* triclinic Li2Ca2Br5Cl (P1, triclinic): SevenNet-0 (machine-learned potential) mean atomic volume 28.4 Å^3/atom
* trigonal Cs4Sn3PbSb4 (P3m1, trigonal), -1.6% (10-10) biaxial strain: PBEsol mean atomic volume 39.6 Å^3/atom
* Ta2Mo (Fmmm): r2SCAN mean atomic volume 17.2 Å^3/atom
* orthorhombic Au3Pd (Fmmm, orthorhombic): EAM (force field) mean atomic volume 16.4 Å^3/atom
* tetragonal LuCoSi (P4/nmm, tetragonal): PBEsol mean atomic volume 15.8 Å^3/atom
* tetragonal NiZnTe (P4/nmm, tetragonal): HSE06 mean atomic volume 17.3 Å^3/atom
* monoclinic Cs2OsO2F4 (C2/m, monoclinic): WC mean atomic volume 18.1 Å^3/atom
* trigonal Mg5ZnTe6 (P-31m, trigonal), -1% axial strain in the [0001] direction: HISS+SOC mean atomic volume 25.6 Å^3/atom
* monoclinic La4Te3SeS2 (Pm, monoclinic): LDA mean atomic volume 32.7 Å^3/atom
* rhombohedral MgTe (R3m, rhombohedral): mBEEF mean atomic volume 33.7 Å^3/atom [expt.: MgTe (P63mc): volume 32.42 Å³/atom (diffraction)]
* TiRh2NiB (P4/mmm): HSE06 mean atomic volume 12.5 Å^3/atom
* VMoNbS6 (Cm), +2% biaxial strain in the (001) plane: r2SCAN+D3(BJ) mean atomic volume 18.5 Å^3/atom
* trigonal NiCu3Ag2 (P-3m1, trigonal): r2SCAN mean atomic volume 13.4 Å^3/atom
* tetragonal Na2InAlSe4 (I-4, tetragonal): LDA mean atomic volume 26.9 Å^3/atom
* cubic Au3VSe4 (P-43m, cubic), -0.75% (110) biaxial strain: PET-MAD-S 1.6 (machine-learned potential) mean atomic volume 26.3 Å^3/atom
* tetragonal AgNi2AlO4 (I-42m, tetragonal), +1.2% (110) biaxial strain: SevenNet-l3i5 (machine-learned potential) mean atomic volume 12.7 Å^3/atom